First-principles data

PBE+D3 predicts that Ag2In2GeSe6 (Cc) has a mean atomic volume of 25.7 A^3/atom. Measurements on it find a volume of 25.76 Å³/atom (diffraction).